KPtAg (Imma, orthorhombic)
functional: r²SCAN
net spin moment: 0.00 Bohr magnetons per atom

CaGd2Te4 (P2/m)
functional: Boltzmann equation in r²SCAN
relative coherence contribution to the lattice thermal conductivity at room temperature (r2SCAN): 2.95 %
r2SCAN average phonon linewidth-to-frequency ratio at room temperature: 1.3 %

Sr<sub>2</sub>Cu<sub>2</sub>ThSe<sub>5</sub> (C2/m, monoclinic)
functional: r²SCAN+rVV10
r2SCAN-BTE κ<sub>l</sub> ∥ a at room temperature: 1.01 W/m·K
κ<sub>ph</sub>(300 K) parallel to b from the Peierls–Boltzmann equation at the r²SCAN level: 1.95 W/m·K
lattice thermal conductivity along [001] at room temperature obtained by solving the BTE with r2SCAN force constants: 0.92 W/m·K
thermal-conductivity-weighted median phonon mean free path at room temperature from r2SCAN BTE calculations: 18.6 nm
lattice contribution to the thermal conductivity at room temperature (directional average, single isotope per element, r2SCAN + BTE): 1.29 W/m·K
fractional four-phonon contribution to the inverse lifetime of heat-carrying phonons at room temperature from Boltzmann transport theory at the r2SCAN level: 16.4 %

6H hexagonal perovskite Ba<sub>3</sub>SrTa<sub>2</sub>O<sub>9</sub>
functional: r²SCAN
volume per atom: 16.5 Å³ per atom
measured: volume = 16.35 Å³/atom (diffraction)